{"formula": "cubic iron cobalt nitride Fe3CoN", "sg": "Pm-3m", "xc": "r²SCAN", "atomic volume [Å^3/atom]": 10.7}
{"formula": "hexagonal yttrium nickel aluminum silicide Y3NiAl3Si2", "sg": "P-62m", "xc": "r²SCAN", "atomic volume [Å^3/atom]": 18.8}
{"formula": "orthorhombic gadolinium gold oxide Gd4Au2O9", "sg": "Pbcn", "xc": "r²SCAN", "atomic volume [Å^3/atom]": 13.8, "lab value": "volume 14.50 Å³/atom (diffraction)"}
{"formula": "monoclinic K2Y4C7N14", "sg": "C2/m", "xc": "r²SCAN", "atomic volume [Å^3/atom]": 13.7}